First-principles data

trirubidium arsenide (Rb$_{3}$As) (#194); PET-OMAD-S (machine-learned potential); volume per atom: 41.8 Å3/atom
boron nitride (BN) (#187); GFN1-xTB (tight binding); volume per atom: 9.3 Å3/atom [experiment: BN (F-43m): volume 5.91 Å³/atom (diffraction)]
I$_{4}$KNa$_{3}$ (#221); PET-OMAD-S (machine-learned potential); volume per atom: 35.9 Å3/atom
Heusler AlNbRu$_{2}$, under 9 GPa pressure; PBEsol; volume per atom: 13.9 Å3/atom [experiment: AlNbRu2 (Fm-3m) at ambient pressure: volume 14.43 Å³/atom (diffraction)]
zincblende carborundum; PBEsol; volume per atom: 10.4 Å3/atom [experiment: volume 10.35 Å³/atom (diffraction)]
zinc monoselenide (ZnSe), -1% (111) biaxial strain; PBE; volume per atom: 23.3 Å3/atom [experiment: unstrained ZnSe (F-43m): volume 22.76 Å³/atom (diffraction)]
cadmium metaarsenate (CdAs$_{2}$O$_{6}$) (#162); LDA; volume per atom: 10.9 Å3/atom [experiment: volume 10.91 Å³/atom (293 K, diffraction)]
zinc monoxide (ZnO), -1% (0001) biaxial strain; PW91; volume per atom: 12.2 Å3/atom [experiment: unstrained ZnO (P63mc): volume 11.90 Å³/atom (293 K, diffraction)]
aluminium arsenide (AlAs); r2SCAN; volume per atom: 22.9 Å3/atom [experiment: volume 22.67 Å³/atom (diffraction)]
Cd$_{2}$SSe (#115), -2.4% (001) biaxial strain; PBEsol; volume per atom: 26.1 Å3/atom
rutile ZnF2 (P42/mnm), at 4 GPa; PBE; volume per atom: 11.7 Å3/atom [experiment: ZnF2 (P42/mnm) at ambient pressure: volume 11.56 Å³/atom (293 K, diffraction)]
Cu (Fm-3m), -0.8% biaxial strain in the (001) plane; vdW-DF-cx; volume per atom: 11.3 Å3/atom [experiment: unstrained Cu (Fm-3m): volume 11.83 Å³/atom (diffraction)]
c-boron monoarsenide, uniaxial strain ε = +1.5% along [111]; MACE-MPA-0 (machine-learned potential); volume per atom: 14.0 Å3/atom [experiment: unstrained BAs (F-43m): volume 13.63 Å³/atom (diffraction)]
AlGa$_{2}$N$_{4}$Sb (#115); PBEsol; volume per atom: 12.6 Å3/atom
FeSi-type AlPt; PBEsol; volume per atom: 14.4 Å3/atom
löllingite-type ruthenium diarsenide; PW91; volume per atom: 17.2 Å3/atom [experiment: volume 16.61 Å³/atom (diffraction)]